First-principles data

We ran GGA-PBEsol on LuInGaAlO$_{6}$ (No. 8) (+2.4% [010] uniaxial strain) (remark: doubtful) and found that its hole effective mass m$_{h}$* harmonically averaged over directions is 2.198 m₀. We ran EAM (force field) on PdAu (No. 166) (+1.5% isotropic strain within the (10-10) plane) and found that its E$_{strained}$ − E$_{unstrained}$ is 3.696 meV atom⁻¹ and its mean in-plane stress σ$_{∥}$ (positive = tensile) is 2.442 GPa. When YMnAl (No. 129) is calculated with PET-OMat-S (machine-learned potential), the G$_{H}$ is 29.91 GPa, the E$_{Hill}$ is 77.41 GPa, the elastic constant C$_{11}$ is 105.9 GPa, the elastic constant C$_{12}$ is 31.22 GPa, the elastic constant C$_{13}$ is 48.44 GPa and the elastic constant C$_{33}$ is 96.04 GPa. We ran GGA-PBE on Mg$_{5}$In (No. 155) and found that its density of electronic states g(E) within roughly 0.2 eV on either side of the Fermi level is 0.422 states/eV per atom. We ran r2SCAN meta-GGA on a two-dimensional (2D) nanosheet of W$_{2}$S$_{3}$Se (uniaxially strained in-plane by +1%, normal to a shortest lattice vector, remaining dimensions unchanged) (remark: doubtful) and found that its E$_{vac}$ − E$_{CBM}$ is 3.59 eV. We ran EAM (force field) on Fe5Ni (P-3m1) and found that its elastic constant C$_{44}$ is 32.57 GPa, its Poisson's ratio ν$_{H}$ in the Hill approximation is 0.367, its longitudinal sound velocity v$_{l}$ (polycrystalline) is 4.525 km/s, its speed of sound (shear waves, polycrystal) is 2.073 km/s and its Θ$_{D}$ (elastic) is 306.6 K. When In$_{2}$GaAlN$_{4}$ (No. 156) (-0.8% isotropic strain within the (0001) plane) is calculated with DFT-LDA, the calculated lowest direct bandgap is 0.584 eV. As measured, In0.5Ga1.5O3 (alloy, monoclinic beta-Ga2O3 type (dominant), C2/m) has a band gap of 4.55 eV (film). When InGa3O6 (Cm) is calculated with B3LYP, the calculated lowest direct bandgap is 3.706 eV. We ran GGA-PBE on Cd$_{4}$ZnTe$_{5}$ (No. 44) (-4.5% isotropic strain within the (001) plane) and found that its effective mass of electrons is 0.06 m₀. We ran GGA-PBEsol on Zr$_{2}$SiGeO$_{8}$ (No. 8) (remark: doubtful) and found that its effective mass of electrons is 0.82 m₀. We ran r2SCAN meta-GGA on HfTi$_{7}$Si$_{7}$Ge (No. 6) (P = 3 GPa) and found that its longest Hf bond length in the first coordination shell is 2.822 Å and its ΔV/V is -1.879 %. We ran DFT-LDA on Li2AuSn (F-43m) (remark: without LO-TO splitting) and found that its highest optical phonon frequency at Γ is 353 cm^-1. When GeTiO3 (Pm-3m) is calculated with GGA-PBEsol, the volume per atom is 11.3 Å³ per atom. When In6P3As2Sb (P-4m2) (+4.5% shear strain between [100] and [001]) is calculated with GFN1-xTB (tight binding), the E$_{strained}$ − E$_{unstrained}$ is -0.231 meV atom⁻¹ and the τ is 0.672 GPa. When HfNiSi$_{2}$ (No. 123) is calculated with WC, the density of electronic states g(E) within roughly 0.2 eV on either side of the Fermi level is 0.466 states/eV per atom. When unstrained CsF (rocksalt, Fm-3m) is measured, the band gap is 9.9 eV. We ran HSE06@PBE on rock salt cesium fluoride (No. 225) (+4.5% isotropic strain within the (001) plane) and found that its calculated electronic band gap is 7.08 eV.